Computed values

L12 Ir3Ti [Pm-3m] by r2SCAN -> atomic volume 14.3 Å³ per atom [experimental value: volume = 14.21 Å³/atom (diffraction)]
ScCoSn [Pnma] by r2SCAN -> atomic volume 18.5 Å³ per atom
Ti4Se5 [P-1] by r2SCAN -> atomic volume 19.8 Å³ per atom
AuLi2Sb [F-43m] by r2SCAN+rVV10 -> atomic volume 17.4 Å³ per atom [experimental value: volume = 16.71 Å³/atom (diffraction)]
Na2MnCl4 [Pbam] by PBE -> atomic volume 23.3 Å³ per atom [experimental value: volume = 22.66 Å³/atom (diffraction)]
diphosphorus tetrachloride [P-1] by r2SCAN+D4 -> atomic volume 27.9 Å³ per atom
Ta3CN [P3m1] by r2SCAN+rVV10 -> atomic volume 12.5 Å³ per atom
MgSnAsP [I212121] by r2SCAN+rVV10 -> atomic volume 26.0 Å³ per atom